Calculations on manganese monotelluride (MnTe) (P6$_3$/mmc) with WC yield an average v$_F$ of 3.242 10⁵ m/s and a highest spin magnetic moment among all atomic sites of 3.748 Bohr magnetons. In experiments on it, the ordered moment is 4.62 μB (for Mn, at 2 K, by neutron diffraction, on a single crystal). With PET-OMAD-S (machine-learned potential), we obtain for PbGe (F-43m) a bulk elastic modulus of 39 GPa.